{"compound": "sillimanite (Al₂SiO₅)", "method": "DFT-HSE06", "calculated band gap [eV]": 7.08, "experiment": "band gap 9.1 eV (single crystal, XPS valence edge plus core-level electron energy loss onset)"}
{"compound": "Ba₃SiTe₅", "space_group": "#33", "method": "DFT-HSE06", "calculated band gap [eV]": 1.98}
{"compound": "NbCuRb₂OTe₃", "space_group": "#14", "method": "DFT-HSE06", "calculated band gap [eV]": 2.13}
{"compound": "UVO₁₁AsSe", "space_group": "#2", "method": "DD-r²SCANH with spin-orbit coupling", "calculated band gap [eV]": 4.71}
{"compound": "MoYN₃", "space_group": "#15", "method": "DFT-HSE06", "calculated band gap [eV]": 2.98}
{"compound": "La₂TeS₂", "space_group": "#164", "method": "DFT-HSE06", "calculated band gap [eV]": 2.60}
{"compound": "GaIn₁₉Bi₁₂O₄₈", "space_group": "#5", "system": "NM calculation", "method": "r²SCANh", "calculated band gap [eV]": 3.72}
{"compound": "Al₂Ca₃As₄", "space_group": "#15", "method": "DFT-HSE06", "calculated band gap [eV]": 1.69}
{"compound": "CdBe3Te4", "space_group": "I-42m", "method": "an optimally tuned hybrid with spin-orbit coupling", "calculated band gap [eV]": 2.82}
{"compound": "PaPt2In", "space_group": "P21/m", "method": "DFT-r2SCAN", "calculated band gap [eV]": 0.00}
{"compound": "Cd₁₂Hg₂CuGdS₁₆", "space_group": "#121", "method": "DFT-HSE06", "calculated band gap [eV]": 1.45}
{"compound": "AlGaAg₂O₄", "space_group": "#7", "method": "DFT-HSE06", "calculated band gap [eV]": 2.16}
{"compound": "SnCa₂SrTe₄", "space_group": "#123", "method": "DFT-HSE06", "calculated band gap [eV]": 0.82}
{"compound": "Zn2Be3Si5N10", "space_group": "I-4", "method": "DD-r²SCANH with spin-orbit coupling", "calculated band gap [eV]": 5.68}
{"compound": "ZnBe3Se4", "space_group": "Pm", "method": "DFT-HSE06", "calculated band gap [eV]": 3.58}
{"compound": "Ba3V2O8", "space_group": "R-3m", "method": "DFT-HSE06", "calculated band gap [eV]": 5.49, "experiment": "band gap 3.8 eV (powder, diffuse reflectance)"}
{"compound": "FeNi2Zn", "space_group": "Fm-3m", "method": "DFT-r2SCAN", "calculated band gap [eV]": 0.00}
{"compound": "Th₁₃O₁₄Te₁₂", "space_group": "#139", "method": "DFT-HSE06", "calculated band gap [eV]": 0.91}
{"compound": "BeCaSi₂S₆", "space_group": "#140", "method": "DFT-HSE06", "calculated band gap [eV]": 3.83}
{"compound": "Gd8Ta7WO32", "space_group": "C2", "method": "DFT-HSE06", "calculated band gap [eV]": 2.08}
{"compound": "Ta₄Au₂N₃", "space_group": "#194", "method": "DFT-r2SCAN", "calculated band gap [eV]": 0.00}
{"compound": "TlGa₂B₃O₉", "space_group": "#165", "method": "r²SCAN+rVV10", "calculated band gap [eV]": 2.88}
{"compound": "BeCuAgGeTe₄", "space_group": "#82", "method": "DFT-HSE06", "calculated band gap [eV]": 1.19}
{"compound": "Hg₂AgBSe₄", "space_group": "#82", "method": "r²SCAN+rVV10", "calculated band gap [eV]": 0.10}
{"compound": "In3GaN4", "space_group": "Pmn21", "method": "DD-RSH-CAM with spin-orbit coupling", "calculated band gap [eV]": 1.12}
{"compound": "KSi3As2P", "space_group": "Pbam", "method": "DFT-HSE06", "calculated band gap [eV]": 2.25}
{"compound": "GaLi₅As₂S", "space_group": "#119", "method": "G0W0 with spin-orbit coupling", "calculated band gap [eV]": 2.12}
{"compound": "GeAs", "space_group": "#160", "method": "rev-vdW-DF2", "calculated band gap [eV]": 0.00, "experiment": "GeAs (monoclinic layered, C2/m): band gap 0.8 eV (single crystal, 77 K, scanning tunnelling spectroscopy)"}
{"compound": "Cd16Ge16AsN31", "space_group": "P1", "method": "r²SCANh", "calculated band gap [eV]": 1.52}
{"compound": "Ta2RuAu", "space_group": "I4/mmm", "method": "DFT-r2SCAN", "calculated band gap [eV]": 0.00}
{"compound": "Ni₃LuB₂", "space_group": "#65", "method": "DFT-r2SCAN", "calculated band gap [eV]": 0.00}
{"compound": "Al2(B3O7)(OH)", "space_group": "Pnma", "method": "DFT-HSE06", "calculated band gap [eV]": 7.26}